Li3LuBr6 (C2, no. 5) was studied in an estimate of Ce³⁺'s light (r2SCAN+U ΔSCF and a learned potential's force constants), where its estimated Ce³⁺ Stokes shift equals 0.10 eV and its estimated PL linewidth of each Ce(III) doublet component at T = 300 K equals 120 meV. Within an estimate of Ce³⁺'s light (r2SCAN+U ΔSCF and a learned potential's force constants), Sr3Ga3Ge2NbO14 (P321, no. 150) is found to have an estimated Ce³⁺ Stokes shift of 0.42 eV and an estimated PL linewidth of each Ce(III) doublet component at T = 300 K of 262 meV. Within an estimate of Ce³⁺'s light (r2SCAN+U ΔSCF and a learned potential's force constants), Ca3Al2O6 (I4/mmm) is found to have an estimated Ce³⁺ Stokes shift of 0.25 eV and an estimated PL linewidth of each Ce(III) doublet component at T = 300 K of 221 meV. GdBrF2 (R-3m) was studied in an estimate of Ce³⁺'s light (r2SCAN+U ΔSCF and a learned potential's force constants), where its estimated Ce³⁺ Stokes shift equals 0.52 eV and its estimated PL linewidth of each Ce(III) doublet component at T = 300 K equals 281 meV. Within an estimate of Ce³⁺'s light (r2SCAN+U ΔSCF and a learned potential's force constants), La3Al5O12 (Ia-3d) is found to have an estimated Ce³⁺ Stokes shift of 0.35 eV and an estimated PL linewidth of each Ce(III) doublet component at T = 300 K of 263 meV. Gd3BiO4Br4 (Amm2, no. 38) was studied in an estimate of Ce³⁺'s light (r2SCAN+U ΔSCF and a learned potential's force constants), where its estimated Ce³⁺ Stokes shift equals 0.23 eV and its estimated PL linewidth of each Ce(III) doublet component at T = 300 K equals 194 meV. frankdicksonite (BaF2) was studied in an estimate of Ce³⁺'s light (r2SCAN+U ΔSCF and a learned potential's force constants), where its estimated Ce³⁺ Stokes shift equals 0.15 eV and its estimated PL linewidth of each Ce(III) doublet component at T = 300 K equals 154 meV. Within an estimate of Ce³⁺'s light (PBEsol ΔSCF and a learned potential's force constants), LaAg(CO3)2 (C2/c, no. 15) is found to have an estimated Ce³⁺ Stokes shift of 0.21 eV and an estimated PL linewidth of each Ce(III) doublet component at T = 300 K of 200 meV. CsGdSiS4 (P212121) was studied in an estimate of Ce³⁺'s light (r2SCAN+U ΔSCF and a learned potential's force constants), where its estimated Ce³⁺ Stokes shift equals 0.26 eV and its estimated PL linewidth of each Ce(III) doublet component at T = 300 K equals 200 meV. Sr2Al2SiO7 (P21, no. 4) was studied in an estimate of Ce³⁺'s light (r2SCAN+U ΔSCF and a learned potential's force constants), where its estimated Ce³⁺ Stokes shift equals 0.21 eV and its estimated PL linewidth of each Ce(III) doublet component at T = 300 K equals 189 meV. Within an estimate of Ce³⁺'s light (r2SCAN+U ΔSCF and a learned potential's force constants), BaCaCl4 (P2/c) is found to have an estimated Ce³⁺ Stokes shift of 0.14 eV and an estimated PL linewidth of each Ce(III) doublet component at T = 300 K of 145 meV. Ca3Ga2Si3O12 garnet was studied in an estimate of Ce³⁺'s light (r2SCAN+U ΔSCF and a learned potential's force constants), where its estimated Ce³⁺ Stokes shift equals 0.26 eV and its estimated PL linewidth of each Ce(III) doublet component at T = 300 K equals 215 meV. Within an estimate of Ce³⁺'s light (r2SCAN+U ΔSCF and a learned potential's force constants), Lu4Hf3O12 (P-1, no. 2) is found to have an estimated Ce³⁺ Stokes shift of 0.34 eV and an estimated PL linewidth of each Ce(III) doublet component at T = 300 K of 250 meV. Within an estimate of Ce³⁺'s light (r2SCAN+U ΔSCF and a learned potential's force constants), NaYI4 (P2/c, no. 13) is found to have an estimated Ce³⁺ Stokes shift of 0.12 eV and an estimated PL linewidth of each Ce(III) doublet component at T = 300 K of 132 meV. Within an estimate of Ce³⁺'s light (r2SCAN+U ΔSCF and a learned potential's force constants), Na3GdI2Br4 (P21/c) is found to have an estimated Ce³⁺ Stokes shift of 0.09 eV and an estimated PL linewidth of each Ce(III) doublet component at T = 300 K of 113 meV. Within an estimate of Ce³⁺'s light (r2SCAN+U ΔSCF and a learned potential's force constants), Ba3Sc4O9 (R-3m, no. 166) is found to have an estimated Ce³⁺ Stokes shift of 0.45 eV and an estimated PL linewidth of each Ce(III) doublet component at T = 300 K of 278 meV. Sr7ZrSi6O21 (R-3, no. 148) was studied in an estimate of Ce³⁺'s light (PBEsol ΔSCF and a learned potential's force constants), where its estimated Ce³⁺ Stokes shift equals 0.44 eV and its estimated PL linewidth of each Ce(III) doublet component at T = 300 K equals 261 meV. LuYO3 (P3m1, no. 156) was studied in an estimate of Ce³⁺'s light (r2SCAN+U ΔSCF and a learned potential's force constants), where its estimated Ce³⁺ Stokes shift equals 0.26 eV and its estimated PL linewidth of each Ce(III) doublet component at T = 300 K equals 209 meV. Ca2ZrO4 (Pbam) was studied in an estimate of Ce³⁺'s light (PBEsol ΔSCF and a learned potential's force constants), where its estimated Ce³⁺ Stokes shift equals 0.30 eV and its estimated PL linewidth of each Ce(III) doublet component at T = 300 K equals 234 meV. Within an estimate of Ce³⁺'s light (PBEsol ΔSCF and a learned potential's force constants), YZrF7 (P21, no. 4) (remark: in a strongly distorted host) is found to have an estimated Ce³⁺ Stokes shift of 0.29 eV and an estimated PL linewidth of each Ce(III) doublet component at T = 300 K of 232 meV. Cs2NaLaH6 (Fm-3m, no. 225) was studied in an estimate of Ce³⁺'s light (r2SCAN+U ΔSCF and a learned potential's force constants), where its estimated Ce³⁺ Stokes shift equals 0.22 eV and its estimated PL linewidth of each Ce(III) doublet component at T = 300 K equals 293 meV. BaBPO5 (P3221) was studied in an estimate of Ce³⁺'s light (r2SCAN+U ΔSCF and a learned potential's force constants), where its estimated Ce³⁺ Stokes shift equals 0.44 eV and its estimated PL linewidth of each Ce(III) doublet component at T = 300 K equals 267 meV. Within an estimate of Ce³⁺'s light (r2SCAN+U ΔSCF and a learned potential's force constants), Rb2Ba3I8 (C2/m, no. 12) is found to have an estimated Ce³⁺ Stokes shift of 0.13 eV and an estimated PL linewidth of each Ce(III) doublet component at T = 300 K of 138 meV. Within an estimate of Ce³⁺'s light (r2SCAN+U ΔSCF and a learned potential's force constants), BaGa2I6 (R3, no. 146) is found to have an estimated Ce³⁺ Stokes shift of 0.11 eV and an estimated PL linewidth of each Ce(III) doublet component at T = 300 K of 125 meV.